Mo4CuGa (I422), on the lattice of Ta4CuGa; PBEsol+DMFT; largest persistent d-electron local moment in the paramagnet 0.109 μB; largest unscreened (instantaneous) d-shell local moment 1.806 μB; quasiparticle mass renormalisation 1.149
SrSi2-type BaSi2, +0.5% uniaxial strain along [001]; hybrid DFT (HSE06) (remark: without LO-TO splitting); highest Γ-point phonon frequency 366 cm-1 [measured: BaSi2 (orthorhombic, Pnma): highest zone-centre phonon 486 cm⁻¹ (film, Raman microscopy)]
HfIrSi2 (Pmn21); AM05; heat of formation -0.76 eV atom⁻¹
Nb2Ni (I4/mcm), +2.4% biaxial strain in the (100) plane; hybrid DFT (HSE06) (remark: without LO-TO splitting); highest Γ-point phonon frequency 304 cm-1